First-principles data

SrLaPd4Ge4 (space group P4/mmm), 1 + 1 superlattice / r2SCAN / energy of formation -0.81 eV per atom
NiCoPt2Fe2Mn2 (space group Pm, #6), SL with (m, n) = (1, 1) / LDA (VWN) (remark: doubtful: the average over energy may be far from the value at the Fermi level itself, and can even change the other way) / density of states within about 0.4 eV of the Fermi level 1.400 states/eV per atom
HfSTe, free-standing 2D crystal, bilayer, parallel stacking, Te over Hf / LDA / density of states within about 0.2 eV of the Fermi level 0.250 states/eV per atom / binding energy of the two layers 0.172 J/m²
OsAsP (space group P2/m, #10), SL with (m, n) = (1, 1) / GW (G0W0 from PBE) / computed band gap 0.85 eV
3R-MoSSe / HSEsol / computed band gap 1.17 eV [observed: MoSSe (P3m1): optical gap = 1.78 eV (film, 1 layer, 0 K, photoluminescence of the neutral exciton)]
Zr2TiHfN4 (space group Cm, #8), SL with (m, n) = (1, 1) / PBE / mean distance from Hf to its 6 nearest neighbours 2.251 Å / mean distance from Ti to its 6 nearest neighbours 2.223 Å
NbTaCN (space group P3m1, #156), SL with (m, n) = (1, 1) / LDA / computed band gap 0.00 eV
Na6ZnAlSn (space group Cm), 1 + 1 superlattice / SevenNet-l3i5 (machine-learned potential) / shear modulus (Hill average) 4.39 GPa / Young's modulus (Hill average) 12.11 GPa / highest zone-centre vibration of the computed cell 268.8 cm⁻¹ / Poisson's ratio (Hill average) 0.380 / longitudinal speed of sound in a polycrystal 3.161 km/s / transverse speed of sound in a polycrystal 1.390 km/s
AlGaP2 (space group P-4m2), 3 + 3 superlattice / PBE / density 3.158 g/cm³ / mean distance to the nearest neighbour 2.383 Å / lattice constant a 3.895 Å / lattice constant c 16.50 Å / mean distance from Ga to its 4 nearest neighbours 2.385 Å / mean distance from Al to its 4 nearest neighbours 2.383 Å
FeBr2, free-standing 2D crystal, untwisted bilayer, Br over a subsurface Br site of the other layer / LDA / computed band gap 0.00 eV
Ag / PBEsol / density 10.78 g/cm³ / mean distance to the nearest neighbour 2.865 Å / lattice constant a 4.051 Å / mean distance from Ag to its 12 nearest neighbours 2.865 Å [observed: density = 10.5 g/cm³ (cubic close-packed), a = 4.086 Å (fcc)]
TiHfSiGe (space group Pmmm, #47), SL with (m, n) = (1, 1) / PBEsol / volume 16.4 Å³ per atom